crystal & space group & case & method & remark & result & measured \\
\hline
orthorhombic AlAg$_2$Sr$_2$ & Immm & - & HSE12s & - & wavenumber of the lowest-lying optical phonon at the Brillouin zone centre (negative if imaginary) 74.42 1/cm & - \\
rhombohedral LaK$_2$CsI$_6$ & R3 & - & GGA-PBEsol & - & bulk modulus K 8 GPa & - \\
trigonal Bi$_2$CeLi$_3$ & P$\bar{3}$m1 & - & PET-OMat-S (machine-learned potential) & - & volume per atom 24.2 Å3/atom & volume 23.63 Å³/atom (200 K, diffraction) \\
hexagonal VNbZrN$_3$ & P6$_3$22 & - & LDA & - & heat of formation -1.43 eV/atom & - \\
rhombohedral ordered MgSe$_{0.5}$Te$_{0.5}$ & R$\bar{3}$m & - & GGA-PBEsol & doubtful & average lattice thermal conductivity at 300 K 2.828 W/(m·K); in-plane (⊥ c) lattice thermal conductivity at 300 K 2.741 W/(m·K); c-axis phonon thermal conductivity κ$_{ph}$ at T = 300 K 3.003 W/(m·K); κ$_l$,avg (300 K, no isotope scattering) 2.865 W/(m·K) & - \\
orthorhombic Cu$_2$MgSiS$_4$ & Pmn2$_1$ & ε$_{biax}$ = -1.2% in the (010) plane & LDA & - & energy relative to the unstrained structure 2.213 meV atom⁻¹; mean in-plane stress (negative in compression) -1.664 GPa & - \\
orthorhombic Au$_5$Cu & Cmmm & - & HSE & - & average DOS within approximately ±0.2 eV of the Fermi level 0.218 states/eV per atom & - \\
HfCuIn & P63mc & - & r2SCAN+SOC & - & volume per atom 18.5 Å3/atom & - \\
rhombohedral ZrSnCl$_6$ & R$\bar{3}$ & +1.6% uniaxial deformation along [0001] & LDA & without LO-TO splitting & highest Γ-point phonon frequency 330 1/cm & - \\
rhombohedral FeCo & R$\bar{3}$m & - & HSE & - & average DOS within approximately ±0.4 eV of the Fermi level 0.140 states/eV per atom; spin polarization near the Fermi level 64.69 %; highest zone-center phonon frequency of the computed cell 275.4 1/cm; maximum atom-resolved spin moment 3.337 Bohr magnetons & FeCo (Pm-3m): ordered moment 2.9 μB (for Fe) \\
monoclinic Pb$_2$Rb$_2$S$_3$ & C2/m & - & PET-MAD-S 1.6+D3(BJ) (machine-learned potential) & - & highest zone-center phonon frequency of the computed cell 283.3 1/cm & - \\
tetragonal AgNb & P4/nmm & - & HISS & - & volume per atom 17.7 Å3/atom & - \\
trigonal GePb$_2$Te$_3$ & P$\bar{3}$m1 & - & LDA & - & wavenumber of the lowest-lying optical phonon at the Brillouin zone centre (negative if imaginary) -34.87 1/cm & - \\
monoclinic ordered MgHf$_{0.5}$Ti$_{0.5}$N$_2$ & P2/m & +1% uniaxial deformation along [001] & PET-OMAD-S (machine-learned potential) & - & energy relative to the unstrained structure 1.327 meV atom⁻¹; uniaxial stress σ (positive in tension) 4.051 GPa & - \\
tetragonal AlGa$_2$Ti & I$\bar{4}$m2 & - & GGA-PBEsol & - & bulk resistivity at room temperature 11.0 micro-ohm cm & - \\
CaLaCu4 & Imm2 & - & GGA-PBEsol & - & elastic Debye temperature θ$_D$ 244.9 K & - \\
Rb2AgAuTe2 & P-6m2 & - & r²SCAN & - & calculated density 5.920 g/cc; mean NN distance 3.099 Å; a 4.772 Å; c 10.40 Å; mean bond length between the Rb site and its 12 nearest neighbours 3.788 Å & - \\
rhombohedral BiRa$_4$P$_3$H$_4$ & R3m & - & DD-PBE0 & - & theoretical smallest direct gap 1.452 eV & - \\
monoclinic ordered Pd$_5$Zn$_{0.5}$Hg$_{0.5}$ & C2/m & - & HSE & - & heat of formation -0.25 eV/atom & - \\
monoclinic NbTlO$_4$ & P2/c & - & SevenNet-l3i5 (machine-learned potential) & - & wavenumber of the lowest-lying optical phonon at the Brillouin zone centre (negative if imaginary) 73.94 1/cm & - \\
monoclinic Cu$_2$MgGeTeSe$_3$ & Cm & - & r²SCAN & - & a 8.263 Å; lattice parameter b 8.238 Å; c 6.949 Å; calculated density 5.094 g/cc; mean NN distance 2.453 Å; lattice angle β of the conventional cell 125.8 degrees & - \\
orthorhombic Al$_6$P$_3$As$_2$Sb & Pmm2 & - & r²SCAN & - & volume per atom 22.6 Å3/atom & - \\
orthorhombic ordered Ba$_2$Zn$_{0.5}$Cd$_{0.5}$ & Cmmm & - & vdW-DF-C09 & doubtful: it relaxed to a cell whose proportions differ from the given one's by over 8% & heat of formation -0.10 eV/atom & - \\
HfNi2Si2 & I4/mmm & - & GGA-PBEsol & - & wavenumber of the lowest-lying optical phonon at the Brillouin zone centre (negative if imaginary) 139.8 1/cm & - \\
monoclinic PbCs$_2$Br$_4$ & C2/m & - & r2SCAN+rVV10 & - & heat of formation -1.82 eV/atom & - \\
trigonal GaIn$_5$Se$_3$S$_3$ & P3m1 & ε$_{biax}$ = +0.75% in the (0001) plane & HSE06+D3(BJ) & - & theoretical VBM–CBM gap 1.21 eV & - \\
NaHBrI & Pm & - & r²SCAN & - & calculated density 3.042 g/cc; mean NN distance 2.121 Å; a 4.402 Å; lattice parameter b 4.265 Å; c 6.789 Å; lattice angle β of the conventional cell 98.77 degrees & - \\
MgZn2Sn3O6 & Fmm2 & - & r²SCAN & - & calculated density 5.191 g/cc; mean NN distance 2.064 Å; a 5.365 Å; lattice parameter b 16.09 Å; c 9.000 Å; average nearest-neighbor distance around Mg (CN = 4) 2.013 Å & - \\
rhombohedral Ba$_2$NI & R$\bar{3}$m & - & HSE & doubtful: it includes the strain energy of another functional's geometry & heat of formation -1.17 eV/atom & - \\
orthorhombic CuPt$_5$ & Amm2 & - & HSE & - & theoretical VBM–CBM gap 0.00 eV & - \\
rhombohedral ordered Mg$_{0.8}$Cd$_{0.2}$S & R3m & - & LDA & - & heat of formation -1.28 eV/atom & - \\
Pb3ZnSn2S6 & C2/m & - & GGA-PBEsol & - & volume per atom 23.5 Å3/atom & - \\